Calculated properties

Calculations on cubic STO (-3.6% equibiaxial strain in (110), other strain components zero) with PBE yield a wavenumber of the lowest-lying optical phonon at the Brillouin zone centre (negative if imaginary) of -53.49 1/cm and a relative permittivity εr (electronic contribution, averaged over directions) of 6.236. In the lab, unstrained SrTiO3 (Pm-3m) shows an electronic permittivity of 6.2 (from n squared).
With PBE+D3(BJ), we obtain for WMoS2Te2 [P3m1] (+1.5% biaxial strain in the (0001) plane) a wavenumber of the lowest-lying optical phonon at the Brillouin zone centre (negative if imaginary) of 30.52 1/cm.
With GFN1-xTB (tight binding), we obtain for Br₂Cu₃I [P3̄m1] a C33 of 94.86 GPa and a C44 of 23.18 GPa.
With B3LYP, we obtain for BrCs₃I₂ [I4/mmm] (-2.25% equibiaxial strain in (001), other strain components zero) a computed direct band gap of 5.423 eV.
With PBE, we obtain for La3MnBr3 [Pm-3m] (spins alternating (111) planes) a maximum spin magnetic moment on a single atom of 3.159 μ_B and an energy referenced to the solution from a ferromagnetic initial guess of -159.7 meV per Mn atom.
With PBEsol, we obtain for D03 triiron aluminide an electronic density of states near the Fermi level (within about 0.2 eV) of 0.863 states/eV per atom, an average electron speed at the Fermi level of 2.497 10⁵ m/s, a degree of spin polarisation around EF of -36.69 % and a maximum spin magnetic moment on a single atom of 2.335 μ_B. Experimentally, Fe3Al (Fm-3m) has an ordered moment of 2.14 μB (D03, for Fe, the other Fe site, not Fe1).
With revPBE, we obtain for lithium cobalt phosphate (LiCoPO₄) [Pnma] a maximum spin magnetic moment on a single atom of 2.489 μ_B. Measurements on it find an ordered moment of 3.54 μB (olivine, orthorhombic, single crystal, for Co, 2 K, single-crystal neutron diffraction).
With LDA, we obtain for MoS₄V [P6̄m2] (remark: doubtful) an atomic volume of 16 Å³/atom.
With GFN1-xTB (tight binding), we obtain for anatase TiO2 [I41/amd] (+0.5% biaxial strain in the (110) plane) a ΔE vs. the undeformed cell of 0.355 meV per atom and an average in-plane normal stress (+ tensile, − compressive) of 1.100 GPa.
Calculations on CoO₄V [Cmmm] with MACE-MPA-0 (machine-learned potential) (remark: without LO-TO splitting) yield a top zone-centre optical mode of 620 1/cm.
Calculations on Cu3TeS3Cl [R3m] with LAK (remark: doubtful) yield a hole effective mass (harmonic mean over directions) of 1.025 mₑ.
Calculations on NbVN2 [P4/mmm] with PBEsol (remark: doubtful) yield a net spin moment of 0.1 μB per atom.
With GW (G0W0 from PBE), we obtain for Br₂ClCsPb [P4/mmm] ((110) plane strained biaxially by +2%) a computed direct band gap of 2.373 eV. As measured, unstrained Br2ClCsPb (alloy, Pnma) has a band gap of 2.59 eV.
Calculations on hcp aluminum [P6₃/mmc] (initial structure: hcp) with PBEsol (remark: doubtful) yield an average electron speed at the Fermi level of 14.65 10⁵ m/s.
Calculations on Al₂BaNb₂O₁₂Pb₃ [I4mm] with SevenNet-l3i5 (machine-learned potential) yield a wavenumber of the lowest-lying optical phonon at the Brillouin zone centre (negative if imaginary) of -104.4 1/cm.
With r2SCAN, we obtain for CuPt-ordered InP₀.₅As₀.₅ an atomic volume of 27 Å³/atom.